DFT results

In<sub>4</sub>AsPO<sub>10</sub> (P1) by PBE → mean atomic volume 13.5 Å^3/atom
Sc<sub>2</sub>Ni<sub>2</sub>Sn (P4/mbm), (100) facet, d<sub>slab</sub> = 3.6 Å by PW91 → calculated VBM–CBM gap 0.00 eV
InTe (indium monotelluride) (I4/mcm), with +1% equibiaxial strain applied parallel to (001) by PBEsol → a-axis lattice constant 8.416 angstrom, c-axis lattice parameter 7.013 angstrom [lab value: unstrained InTe (TlSe type, I4/mcm): a = 8.44, c = 7.13 Å]
full-Heusler Ru<sub>2</sub>TiSn, (110) facet, d<sub>slab</sub> = 8.8 Å by WC (remark: doubtful: it includes the strain energy of another functional's geometry) → surface energy per unit area 2.23 J/m2
MnP-type nickel monosilicide (Pnma), (001) facet, d<sub>slab</sub> = 11.3 Å by RPBE → calculated VBM–CBM gap 0.00 eV [lab value: bulk NiSi (Pnma): band gap = 0 eV (a metal, no gap)]
TaW<sub>2</sub> (Fmmm) by r2SCAN → a-axis lattice constant 3.200 angstrom, lattice constant b 4.555 angstrom, c-axis lattice parameter 13.55 angstrom
AgLiS (Cmcm), (100) facet, d<sub>slab</sub> = 6.8 Å by HSE06@PBE → electron affinity χ 2.65 eV
TiCrC<sub>2</sub> (R-3m), (11-20) facet, d<sub>slab</sub> = 4.4 Å by r²SCAN+rVV10 → work function 4.38 eV
CdBiGaS4 (C2) by PBE → mean atomic volume 27.1 Å^3/atom
AlN (aluminum nitride) by HSE06@PBE → calculated widest band gap in the vicinity of the Fermi level 5.527 eV, calculated E<sub>LUMO</sub> − E<sub>HOMO</sub> 5.527 eV [lab value: band gap = 6.0 eV (direct)]
Pt<sub>2</sub>Se<sub>3</sub>S, freestanding sheet by GFN1-xTB (tight binding) (remark: doubtful: the cell and its end members may not have kept one structure) → mixing energy relative to isostructural PtS<sub>2</sub> and PtSe<sub>2</sub> sheets -9.302 meV per atom
Y<sub>2</sub>Si<sub>3</sub>N<sub>4</sub>O<sub>3</sub> melilite by LDA (remark: doubtful: it includes the strain energy of another functional's geometry) → ΔE<sub>f</sub> -2.60 eV per atom
Li<sub>2</sub>CdPd (Fm-3m) by PBEsol → D(E) averaged from about 0.4 eV below to about 0.4 eV above E<sub>F</sub> 0.310 states/eV per atom
Pt<sub>2</sub>GeSi (Pmn2<sub>1</sub>), (100) facet, d<sub>slab</sub> = 7.3 Å by PBEsol (remark: doubtful: it includes the strain energy of another functional's geometry) → surface energy per unit area 1.63 J/m2
FeB<sub>4</sub> (iron tetraboride) (Pnnm), (010) facet, d<sub>slab</sub> = 10.5 Å by r²SCAN+rVV10 (remark: doubtful) → D(E) averaged from about 0.2 eV below to about 0.2 eV above E<sub>F</sub> 0.237 states/eV per atom
Sn<sub>3</sub>GeO<sub>8</sub> (Immm), substitutional Bi impurity at the Sn site (Bi<sub>Sn</sub>) (site 2 of 2), on 1 of 6 sublattice sites by LDA (remark: doubtful) → total spin moment per cell 0.000 μ_B, maximum spin magnetic moment on a single atom 0.000 μ_B